Calculated properties

PBEsol gives Ca2V3O8 (C2/m, no. 12) (ε_biax = +0.75% in the (001) plane) a net magnetic moment of 0.23 μB per atom.

r2SCAN predicts that Bi2SbS4 (Imma) (+2% uniaxial strain along [100], other dimensions held) has a mean distance to the nearest neighbour of 2.807 Å, a shortest distance from Bi to its first shell of neighbours of 2.787 Å and a longest distance from Bi to its first shell of neighbours of 2.921 Å.

N12-SX gives a 2D slab of HfZrTi2Se8 a calculated smallest direct gap of 0.611 eV.

r²SCAN+rVV10 predicts that Pt2NiPdTe8 (P-1, no. 2) has a density of states within about 0.4 eV of the Fermi level of 0.430 states/eV per atom.

vdW-DF2 predicts that MgRh2S4 (Fd-3m, no. 227) (using the MnRh2S4 cell parameters) has a shear modulus (Hill average) of 33.35 GPa, a Young's modulus (Hill average) of 89.95 GPa, an elastic constant C11 of 129.6 GPa, an elastic constant C12 of 83.61 GPa and an elastic constant C44 of 42.81 GPa.

HSE06 gives Mn7Al2O6 (C2/m, no. 12) a net magnetic moment of 2.10 μB per atom.

MACE-MPA-0 (machine-learned potential) predicts that GdSiO (R-3m, no. 166) has an elastic constant C44 of 68.39 GPa, a Poisson's ratio (Hill average) of 0.261, a longitudinal speed of sound in a polycrystal of 5.718 km/s, a transverse speed of sound in a polycrystal of 3.251 km/s and an elastic Debye temperature of 412.4 K.

r2SCAN predicts that InGa3BSb5 (R3m, no. 160) has a density of states within about 0.2 eV of the Fermi level of 0.048 states/eV per atom.

r2SCAN predicts that Na2TlAsO4 (I-42m, no. 121) has a mean electron effective mass of 0.70 electron masses.

PBEsol gives YPd5Se (P4/mmm, no. 123) (-1.5% strain applied along the [001] axis) a reflectance at 589 nm of 54.48 %, a refractive index at 589 nm of 3.056, an extinction coefficient at 589 nm of 3.226, a refractive index at 193 nm of 1.436 and an extinction coefficient at 193 nm of 1.732.

mBEEF gives Ti2CuAl4 (R-3m) a calculated band gap of 0.00 eV.

HISS predicts that a 2D slab of NpSO5 has a largest spin moment on one atom of 0.792 μB.

HSE06 gives delafossite-type CuNbN2 a volume of 12.3 Å³ per atom.

HSE03 gives Co3Ni2Cu2 (C2/m, no. 12) a density of states within about 0.2 eV of the Fermi level of 0.305 states/eV per atom, a spin polarisation near the Fermi level of -35.00 % and a largest spin moment on one atom of 2.053 μB.

HSE06 gives Mg3HgZnS5 (R3m, no. 160) a calculated band gap of 2.24 eV.

r2SCAN gives Co2Pt2Ni3Al7 (P4/mmm, no. 123) an elastic constant C33 of 223.9 GPa, an elastic constant C44 of 122.7 GPa, a Poisson's ratio (Hill average) of 0.332, a longitudinal speed of sound in a polycrystal of 5.862 km/s, a transverse speed of sound in a polycrystal of 2.943 km/s and an elastic Debye temperature of 425.0 K.

MACE-MPA-0 (machine-learned potential) gives V4WIn3 (P4/mmm) (remark: without LO-TO splitting) a highest zone-center phonon frequency of 229 cm⁻¹.

HLE17 gives rock-salt CaO (Fm-3m, no. 225) a hole mass (harmonic mean over directions) of 1.035 m_e.

r2SCAN predicts that NbIr2Co (P4/mmm, no. 123) has a density of 15.97 g/cm³, a mean distance to the nearest neighbour of 2.692 Å, a lattice constant a of 3.847 Å, a lattice constant c of 3.766 Å and a shortest distance from Ir to another atom of 2.692 Å.

PBEsol gives BaPd2Sb2 (I4/mmm) a volume of 24.1 Å³ per atom.

PBEsol gives Sc5Ag4In (P4/mmm, no. 123) a density of states within about 0.2 eV of the Fermi level of 0.856 states/eV per atom.

r2SCAN gives AlB2-type CrB2 a density of states within about 0.2 eV of the Fermi level of 0.400 states/eV per atom, a mean Fermi velocity of 3.228 10⁵ m/s, a spin polarisation near the Fermi level of 68.25 %, a shear modulus (Hill average) of 197.2 GPa, a Young's modulus (Hill average) of 466.5 GPa and an elastic constant C11 of 604.7 GPa. Experiment gives CrB2 (P6/mmm) a shear modulus of 175 GPa (single crystal, 300 K, rectangular parallelepiped resonance), a Young's modulus of 540 GPa and a C11 of 583.7 GPa (single crystal, 300 K, rectangular parallelepiped resonance).

HSE06 gives TlYbS2 (P6_3/mmc, no. 194) (using the CsYbS2 cell parameters) an elastic constant C33 of 62.43 GPa, an elastic constant C44 of 8.48 GPa, a Poisson's ratio (Hill average) of 0.257, a longitudinal speed of sound in a polycrystal of 2.853 km/s, a transverse speed of sound in a polycrystal of 1.631 km/s and an elastic Debye temperature of 178.1 K.

LDA predicts that C2H8CdN2O4Te2 (P2_1/c, no. 14) (external pressure of 8 GPa) has a mean electron effective mass of 1.12 electron masses.